DFT results

formula  space group  theory  remark  result  lab value
SnSiGe4N8  No. 6  DFT (PBEsol)  -  ⟨ε∞⟩ 5.374; zero-frequency electronic refractive index (directional average) 2.318  -
Mg4Zn2S3Te3  No. 8  DFT (PBEsol)  doubtful  ⟨ε∞⟩ 5.792; zero-frequency electronic refractive index (directional average) 2.407  -
B1 LiF  -  r2SCAN+D4  -  ⟨ε∞⟩ 1.995; zero-frequency electronic refractive index (directional average) 1.413; ne − no 0.000  electronic permittivity 1.92, refractive index 1.392 (at 632.8 nm)
SrInAs  P3m1  DFT-LDA  doubtful  ⟨ε∞⟩ 15.12  -
Na2LiCu3Cl6  No. 157  DFT (PBE)  doubtful  ⟨ε∞⟩ 3.352  -
BaSrH3NO6  No. 174  DFT (PBEsol)  -  ⟨ε∞⟩ 2.956; zero-frequency electronic refractive index (directional average) 1.719; ne − no -0.068  -
wurtzite GaP  P63mc  DFT (PBE)  doubtful  ⟨ε∞⟩ 10.35; zero-frequency electronic refractive index (directional average) 3.217  GaP (F-43m): refractive index 3.31 (visible); GaP (cubic, F-43m): electronic permittivity 9.11
TiSiO4  Cmmm  AM05  doubtful  ⟨ε∞⟩ 5.836; zero-frequency electronic refractive index (directional average) 2.416  -
HfSnSi2O8  Immm  DFT (PBEsol)  -  ⟨ε∞⟩ 4.208; zero-frequency electronic refractive index (directional average) 2.051  -
Ca2HfGeO6  No. 225  DFT (PBEsol)  -  ⟨ε∞⟩ 4.295; zero-frequency electronic refractive index (directional average) 2.072; ne − no 0.000  -
ferroelectric NaNO2  -  DFT (PBEsol)  -  ⟨ε∞⟩ 2.281; zero-frequency electronic refractive index (directional average) 1.510  refractive index 1.4125 (single crystal, at 576.2 nm, middle principal value)
NaLiAg2Cl4  No. 25  DFT (PBEsol)  -  ⟨ε∞⟩ 3.885; zero-frequency electronic refractive index (directional average) 1.971  -
AlGa2B3N3As3  No. 189  PBE+D3(BJ)  doubtful  ⟨ε∞⟩ 12.43; zero-frequency electronic refractive index (directional average) 3.526  -
ordered Mg0.5Cd0.5F2  No. 123  DFT (PBEsol)  -  ⟨ε∞⟩ 2.501; zero-frequency electronic refractive index (directional average) 1.581; ne − no 0.010  -
BeBrCl  Ima2  PBE+D3(BJ)  -  ⟨ε∞⟩ 2.869; zero-frequency electronic refractive index (directional average) 1.694  -
Bi4O4I3Br  No. 6  DFT (PBEsol)  -  ⟨ε∞⟩ 7.858; zero-frequency electronic refractive index (directional average) 2.803  -